At the MACE-MPA-0 (machine-learned potential) level, Cs4Si2AsP3 (Cm) shows a formation energy of -0.5 eV per atom.
At the revPBE level, bcc Mo(110) surface (film thickness 17.9 Å) (remark: doubtful: it includes the strain energy of another functional's geometry) shows a surface energy of 2.8 J/m². In experiments on Mo (bcc, Im-3m), the mean surface energy is 2.2 J/m².
According to MACE-MPA-0 (machine-learned potential), NbO4Y (P2/c, no. 13) has a bulk modulus of 143 GPa.
According to r2SCAN, a sheet of WSSe (P-3m1) (1 layer) (remark: doubtful) has an ionization potential of 6.0 eV.
At the PBE level, HInO2 (Pmn21) shows a lattice constant a of 3.336 Å, a lattice constant b of 4.651 Å and a lattice constant c of 5.373 Å. Experiment gives it a = 3.27, b = 4.56, c = 5.26 Å (diffraction, on the paper's own axes).
According to PBEsol, CHfNNb(11-20) surface (R3m, no. 160) (film thickness 6.4 Å) (remark: doubtful: it includes the strain energy of another functional's geometry) has a surface energy of 3.3 J/m².
At the r2SCAN level, the (100) surface of NbWGe2Si2 (C2/m) (16.3 Å film) shows a calculated band gap of 0.0 eV.
At the rev-vdW-DF2 level, WMo3Te8 (Pmm2) shows a volume of 25 Å³ per atom.
According to LDA, Si_Ga (site 1 of 2) in Ga2InP3 (P3m1, no. 156) (site fraction 1/8) has a calculated gap between filled and empty levels of 0.000 eV.
At the r2SCAN level, 2H-AlN(11-20) surface (film thickness 6.3 Å) (remark: doubtful: it includes the strain energy of another functional's geometry) shows a surface energy of 2.5 J/m².
At the LDA level, Br_S (next to 3 Ti) in S4SnTi (P-3m1, no. 164) (doped at 1 in 16, biaxially strained by -1.2% in the (0001) plane) (remark: doubtful) shows a net spin moment of the cell of 0.000 μB and a largest spin moment on one atom of 0.000 μB.
According to PET-OMAD-S (machine-learned potential), C2TaV (P-6, no. 174) has a volume of 11 Å³ per atom.
At the PBEsol level, In2Te5 (I4/m) shows a hole mass (harmonic mean over directions) of 0.291 m_e, a shear modulus (Hill average) of 15.26 GPa, a Young's modulus (Hill average) of 36.38 GPa, an elastic constant C11 of 42.34 GPa, an elastic constant C12 of 3.50 GPa and an elastic constant C13 of 8.45 GPa.
At the HSE06 level, CdNi4O8Zn (I-4, no. 82) shows a largest spin moment on one atom of 0.877 μB.
According to PBE+D3(BJ), a sheet of InGaSSe (R3m) (2 layers) (remark: doubtful) has an ionization potential of 6.2 eV.
At the PBE level, PdPtSi2(100) surface (Pmn21, no. 31) (film thickness 3.6 Å) shows a work function of 4.9 eV.
According to PBEsol, GeN2Zn(11-20) surface (P3m1, no. 156) (film thickness 6.4 Å) has an electron affinity of 5.0 eV.
At the r2SCAN level, Al2InN3(11-20) surface (P3m1, no. 156) (film thickness 9.8 Å) shows an ionization potential of 5.3 eV.
At the PBEsol level, a neutral Ti vacancy (site 1 of 2) in Ba2SrTi3O9 (Pm) (30-atom cell) (remark: doubtful: it relaxed to a cell whose proportions differ from the given one's by over 8%) shows a net spin moment of the cell of 3.999 μB and a largest spin moment on one atom of 0.403 μB.
According to PW91, a thin (110)-oriented layer of AlRh (~8 Å thick) has a calculated band gap of 0.0 eV.
According to PBE, a thin (101)-oriented layer of HfO2 (t ≈ 9 Å, outermost O atoms replaced with Se) has an electron affinity of 4.4 eV.
According to PBE, Va_Te^0 (site 2 of 4) in a sheet of Bi2SSb2SeTe4 (20 atoms per supercell, pure elements as reference) has a formation energy of 1.7 eV.
According to PBEsol, HfO9SnSr3Zr (Amm2, no. 38) has a mean distance from Hf to its 6 nearest neighbours of 2.046 Å.
At the PET-MAD-S 1.6 (machine-learned potential) level, Ti5C2N3 (C2/m) shows a volume of 10 Å³ per atom.
At the HSE06 level, a sheet of rhombohedral BiI3 (R-3) (2 layers) shows an electron affinity of 3.8 eV.
At the PBE level, HgSTeZn(11-20) surface (P3m1, no. 156) (film thickness 4.3 Å) shows an ionization potential of 5.8 eV.
According to MACE-MPA-0 (machine-learned potential), a two-dimensional crystal of MoReSSe7W2 has an energy of mixing from W2MoReS8 and W2MoReSe8 as such sheets of 5.531 meV/atom.
According to r2SCAN, HfN6Ti5(100) surface (C2/m, no. 12) (film thickness 19.4 Å) has a work function of 2.7 eV.
According to LDA, FeGeRuZn (I4/mmm, no. 139) (remark: doubtful: it includes the strain energy of another functional's geometry) has a formation energy of 0.0 eV per atom.
At the LDA level, a sheet of Sn3Se2S4 (P-1) (2 layers) shows an ionization potential of 6.5 eV.
At the LDA level, Pb_In (next to 1 In and 3 Te) in ordered InTe0.5Se0.5 (P63mc, no. 186) (site fraction 1/16) (remark: doubtful: the moment doesn't fit the electron count, so bands are partly filled on this k-mesh) shows a net spin moment of the cell of 0.553 μB and a largest spin moment on one atom of 0.114 μB.
At the PBEsol level, Ba2N(11-20) surface (R-3m, no. 166) (film thickness 3.9 Å) shows a work function of 1.8 eV.